Simulation summary

Compound  Symmetry  Case  Method  Remark  Result  lab value
Al2Ni  P-3m1  -0.8% uniaxial strain parallel to [0001]  PW91  -  density of states N(E) averaged over approximately E_F ± 0.2 eV 0.413 states/eV per atom  -
Na4Br3Cl  Pm-3m  -  GGA-PBEsol  -  E_form -1.7 eV atom⁻¹  -
CdHg3Zn2Te6  P3m1  -  SevenNet-l3i5 (machine-learned potential)  -  E_form -0.3 eV atom⁻¹  -
rock-salt CdTe  Fm-3m  -  GGA-PBE  without LO-TO splitting  highest optical phonon frequency at Γ 67 cm-1  CdTe (F-43m): highest zone-centre phonon 141 cm⁻¹ (Raman scattering)
ScBi3O6  P3m1  -  r²SCAN  -  electron effective mass m* 0.61 mₑ  -
Ta2LiAgS6  Cmmm  external pressure of 1.5 GPa  GGA-PBEsol  -  density of states N(E) averaged over approximately E_F ± 0.2 eV 0.201 states/eV per atom  -
chalcopyrite CuGaTe2  I-42d  -  PET-OMAD-S (machine-learned potential)  -  elastic constant C44 30.81 GPa; polycrystalline Poisson's ratio ν (Hill average) 0.315; polycrystalline longitudinal elastic wave velocity v_l 3.724 km/s; polycrystalline shear wave velocity 1.935 km/s; Debye temperature Θ_D from the average sound velocity 215.1 K  longitudinal speed of sound 3.817 km/s, transverse speed of sound 2.072 km/s, Debye temperature 183 K (chalcopyrite)
CsGeI2Br  Pmmm  +1.6% (001) biaxial strain  GGA-PBEsol  -  mean atomic volume 38 A^3/atom  -
SnTiBa2O6  P4/mmm  -  LDA  -  mean atomic volume 13 A^3/atom  -
InGa7PAs7  Cm  -  GGA-PBE  -  mean atomic volume 24 A^3/atom  -
BAlP2  P-4m2  [110], [001] shear strain component = +3%  PET-OMat-S (machine-learned potential)  without LO-TO splitting  highest optical phonon frequency at Γ 667 cm-1  -
MgZn5O6  C222  +3% uniaxial strain along [001]  r2SCAN+rVV10  -  hole eff. mass (directional harmonic avg.) 0.636 mₑ  -
Li2CaSiO4 (lithium calcium silicate)  P-3m1  -  PBE+D3(BJ)  -  mean atomic volume 11 A^3/atom  Li2CaSiO4 (I-42m): volume 10.33 Å³/atom (diffraction)
SnKSb  P6_3mc  -  PET-OMAD-S (machine-learned potential)  -  softest optical mode frequency at q = 0 (negative if unstable) 32.42 cm-1  -
Nb3TaP4  C2  +3% (010) biaxial strain  PET-OMAD-S (machine-learned potential)  -  strain energy 28.36 meV atom⁻¹; average in-plane stress (tensile positive) 9.773 GPa  -
Al4NiPt2Co  I4mm  +2% (001) biaxial strain, out-of-plane dimension fixed  GGA-PBEsol  -  net magnetization 0.1 μ_B/atom  -
Co3Mn  P4/mmm  -  GGA-PBEsol  -  density of states N(E) averaged over approximately E_F ± 0.2 eV 1.224 states/eV per atom; Fermi-surface average of v_F 1.997 10⁵ m/s; spin polarization near the Fermi level -26.54 %; largest local magnetic moment (spin contribution) 2.927 μB  Co0.75Mn0.25 (alloy, Fm-3m): ordered moment 0.6 μB (for Co, average moment)
Ca2Sr2As2O  Cmm2  -1% (100) biaxial strain  GGA-PBEsol  -  hole eff. mass (directional harmonic avg.) 0.471 mₑ; strain energy 1.891 meV atom⁻¹; average in-plane stress (tensile positive) -1.190 GPa  -
PtGe (platinum monogermanide)  R3m  same cell size and shape as SnGe  GGA-PBEsol  -  ⟨d_NN⟩ 2.471 Å; mean bond length between the Pt site and its 4 nearest neighbours 2.549 Å  -
Bi2SSeTe  R3m  -  LDA  -  electron effective mass m* 0.13 mₑ  -
Sb2Te3 (antimony telluride)  R-3m  +1.5% uniaxial deformation along [11-20], cell otherwise fixed  PET-OMAD-S+D3(BJ) (machine-learned potential)  without LO-TO splitting  highest optical phonon frequency at Γ 160 cm-1  unstrained Sb2Te3 (rhombohedral, R-3m): highest zone-centre phonon 165 cm⁻¹ (Raman spectroscopy)
wurtzite aluminum phosphide  P6_3mc  -  r²SCAN  -  softest optical mode frequency at q = 0 (negative if unstable) 111.6 cm-1; mean electronic dielectric constant ε_∞ 7.378; long-wavelength refractive index n_∞ averaged over polarisation directions 2.716; double refraction (n_e − n_o) 0.055  AlP (F-43m): electronic permittivity 7.54; AlP (zincblende, F-43m): refractive index 3 (300 K)
VSi5C6  P3m1  ferromagnetic  r²SCAN  -  density of states N(E) averaged over approximately E_F ± 0.4 eV 0.105 states/eV per atom; spin polarization near the Fermi level 72.19 %; largest local magnetic moment (spin contribution) 0.777 μB  -
AgGaO2 (silver gallium oxide)  P3m1  -  LDA  -  Fermi-surface average of v_F 1.273 10⁵ m/s  -